* YHfZrTi (#8): DFT-PBE V/N 23.6 Å³ per atom
* AlInP2 (P-4m2): GFN1-xTB (tight binding) V/N 23.8 Å³ per atom
* matlockite-type YOCl, Zr_{Y}, on 1 of 8 sublattice sites: PET-OMat-S (machine-learned potential) substitution energy E_sub 2.21 eV
* Co2Ge (#62): DFT-PBEsol a-axis lattice constant 4.949 Å, lattice constant b 3.768 Å, c-axis length 7.131 Å; vs experiment: a = 5.02, b = 3.82, c = 7.26 Å (orthorhombic Co2Si-type, XRD, on the paper's own axes)
* YNi2B2C(100) surface (#139), t_film = 3.5 Å: DFT-PBE mean nearest-neighbour (NN) spacing 1.809 Å, distance between the top and bottom atomic planes of the slab 1.934 Å, shortest interatomic distance 1.472 Å
* ordered Ge0.5Si0.5O2 (#20): r2SCAN+D3(BJ)-ATM average ε∞ 2.469, static refractive index n(0) averaged over directions 1.571
* ordered Hf0.5Zr0.5N (#129), Sn_{Hf} (site 1 of 2), dopant: Sn, 25%: DFT-PBEsol average distance from the dopant site to its 6 nearest neighbors 2.666 Å, relative variation of the volume per atom 8.053 %
* GeSb2Se2Te2(10-11) surface (#166), t_film = 10.6 Å: r2SCAN+rVV10 electron affinity χ 4.43 eV
* Si2GeC (#115): DFT (LDA) V/N 14.7 Å³ per atom
* HfO2 (P42/nmc): WC (remark: doubtful: it includes the strain energy of another functional's geometry) heat of formation -3.65 eV atom⁻¹; vs experiment: HfO2 (phase not stated): formation enthalpy -1113.7 kJ/mol
* HfZrSe2Te2 (P2/m), sheet, 1 layer: PBE+D3(BJ) (remark: doubtful) electron work function 4.87 eV
* ordered Sc0.5In0.5N (#31), Va_{Sc} (q = 0), calculated in a cell of 32 atoms: HSEsol calculated energy gap between occupied and unoccupied states 0.745 eV, total magnetization of the cell 3 μB, maximum local spin moment 0.702 μB
* Au2S (#224), Cd_{Au}, on 1 of 16 sublattice sites: PBE+D3 (remark: doubtful: it includes the strain energy of another functional's geometry) substitution energy E_sub 0.72 eV
* Ca3Au(100) surface (#62), t_film = 3.9 Å: DFT-PBEsol mean nearest-neighbour (NN) spacing 3.043 Å, distance between the top and bottom atomic planes of the slab 3.345 Å, shortest interatomic distance 2.950 Å
* 4H-SiC, N_{C} (site 2 of 2), dopant: N, 6.25%: PBE+D3(BJ) (remark: doubtful) total magnetization of the cell 0.186 μB, maximum local spin moment 0.011 μB
* ZrSnSSe3 (#8), two-dimensional crystal, 2 layers thick: DFT (LDA) (remark: doubtful) electron affinity χ 5.53 eV
* Si3GeSn2(11-20) surface (#156), 6.1 Å film with H-terminated surfaces: DFT (r2SCAN) electron affinity χ 3.32 eV
* ordered W0.5Mo0.5Se2 (#51), two-dimensional crystal, 2 layers thick: DFT (LDA) reciprocal of the direction-averaged inverse hole effective mass 1.393 mₑ
* zinc-blende AlP (#216): DFT (LDA) me* 0.32 mₑ
* BiIn2SbTe6 (#8): PBE+D3(BJ) V/N 31.4 Å³ per atom
* La4Ru2MnFeSi4 (#121): MACE-MPA-0 (machine-learned potential) incompressibility 45 GPa
* ordered Sn0.5Si0.5O2(100) surface (#31), t_film = 4.4 Å: PBEsol+D3(BJ) electron affinity χ 6.81 eV
* WMoS2Se2 (Cm): PBE+D3(BJ) (remark: doubtful) me* 0.59 mₑ
* InN(11-20) surface, t_film = 3.6 Å: DFT-PBE calculated band-gap energy 1.05 eV; vs experiment: bulk InN (P63mc): band gap 0.7 eV (photoluminescence)